Computed values

1. InGaS2 (Ima2, No. 46): r2SCAN meta-GGA average ε_∞ 8.339, mean long-wavelength refractive index 2.888
2. PbB2SnO6 (R-3), +2% uniaxial strain along [0001]: r2SCAN meta-GGA (remark: without LO-TO splitting) highest Γ-point phonon frequency 1232 1/cm
3. MgYPt2Si2 (P-3m1): r2SCAN meta-GGA ρλ along the c-axis 23.39 10⁻¹⁶ Ω m²
4. lithium thiogallate (I-42d, No. 122), using the LiInS2 cell parameters: GW (G0W0@r²SCAN) calculated smallest valence-to-conduction band gap at the same k-point 4.245 eV; vs expt.: unstrained LiGaS2 (Pna21): band gap 4.15 eV
5. Lu2GaTe (R-3m, No. 166): DFT (PBEsol) lowest zone-centre optic mode frequency (negative when imaginary) 91.60 1/cm, phonon-induced electrical resistivity parallel to the basal plane at 300 K 29.86 μΩ cm, c-axis electron-phonon resistivity at 300 K 58.49 μΩ cm, λ_e-ph 0.364, conduction-electron mean free path at 300 K 7.298 nm
6. MgPd2In (Fm-3m, No. 225), using the TiPd2In cell parameters: r2SCAN meta-GGA average distance from each atom to its closest neighbor 2.772 Å, average distance from the Mg site to its 8 nearest neighbors 2.772 Å
7. TiCuSiP (P4/nmm, No. 129), using the ZrCuSiP cell parameters: r2SCAN meta-GGA mean density of states in a window of roughly ±0.2 eV centred on E_F 0.245 states/eV per atom
8. SnMoTe4 (Cm, No. 8): r²SCAN+rVV10 volume per atom 28.5 Å^3/atom
9. alpha-tin monosulfide (Pnma, No. 62), biaxially strained by +1.5% in the (001) plane: MACE-MPA-0 (machine-learned potential) (remark: without LO-TO splitting) highest Γ-point phonon frequency 283 1/cm
10. In4Bi3Sb (I4mm, No. 107): r2SCAN meta-GGA (remark: doubtful: it relaxed to a cell whose proportions differ from the given one's by over 8%) volume per atom 31.3 Å^3/atom
11. HgCd5S4Te2 (R3, No. 146): HSE06 hybrid DFT (remark: without LO-TO splitting) highest Γ-point phonon frequency 272 1/cm
12. CuZrSn (P63mc, No. 186): SCAN (remark: doubtful: it includes the strain energy of another functional's geometry) formation energy -0.50 eV/atom
13. TiAg5 (P4/mmm), on the lattice of HfAg5: PBEsol+SOC magnetization M 0.17 μ_B/atom
14. ZrPtSi2 (R-3m, No. 166): HSEsol volume per atom 15.9 Å^3/atom
15. W2OF8 (C2/m), +3.6% biaxial strain in the (001) plane, other dimensions held: rVV10 (remark: without LO-TO splitting) highest Γ-point phonon frequency 796 1/cm
16. InGaI6 (C2): PET-MAD-S 1.6+D3(BJ) (machine-learned potential) bulk elastic modulus 15 GPa
17. BaCaGa (I4mm, No. 107): PET-OMAD-S (machine-learned potential) volume per atom 34.1 Å^3/atom
18. K2CdBr2Cl2 (C2/m): DFT-LDA (remark: without LO-TO splitting) highest Γ-point phonon frequency 245 1/cm
19. magnesium orthosilicate (Cmc21, No. 36), at p = 10 GPa: MS1 volume per atom 8.3 Å^3/atom; vs expt.: Mg2SiO4 (Pnma) at ambient pressure: volume 10.37 Å³/atom (diffraction)
20. Cu6BSn2 (Fm-3m, No. 225): HSE12 calculated band gap 0.00 eV
21. CsCu4S3 (P4/mmm): DFT (PBEsol) (remark: doubtful: the average over energy may be far from the value at the Fermi level itself, and can even change the other way) mean density of states in a window of roughly ±0.2 eV centred on E_F 0.506 states/eV per atom
22. SnGeSi4 (P3m1, No. 156), at p = 2 GPa: LAK volume per atom 22.9 Å^3/atom
23. CaMgSF2 (P4mm, No. 99): DFT-LDA calculated smallest valence-to-conduction band gap at the same k-point 3.235 eV
24. W3Ru (Pm-3n, No. 223): HSEsol+SOC volume per atom 15.1 Å^3/atom
25. EuGe2-type barium disilicide, biaxially strained by -0.75% in the (11-20) plane: DFT-LDA (remark: doubtful) product of resistivity and electron mean free path, averaged over directions 23.80 10⁻¹⁶ Ω m²
26. RbNaMgO2 (C2/c, No. 15), at p = 10 GPa: r²SCAN+D3(BJ) average ε_∞ 2.864, mean long-wavelength refractive index 1.692
27. HfIn (P21/m, No. 11): rMS-RPBEl calculated band gap 0.00 eV
28. rock-salt barium selenide: DFT (PBEsol) isotropic average of the lattice thermal conductivity tensor at 300 K 8.265 W m-1 K-1, directionally averaged lattice thermal conductivity at 300 K without isotope scattering 8.492 W m-1 K-1
29. calcium pyroniobate (C2/m, No. 12): DFT (PBEsol) (remark: doubtful) m_e* 2.41 m_e
30. Na2TeBr6 (Fm-3m, No. 225): PBEsol+D3(BJ) hole effective mass (harmonic mean over directions) 0.964 m_e
31. Fe6SiGe2 (P-62m, No. 189): DFT (PBEsol) bulk elastic modulus 195 GPa
32. NbAl (Cm): MACE-MPA-0 (machine-learned potential) formation energy -0.25 eV/atom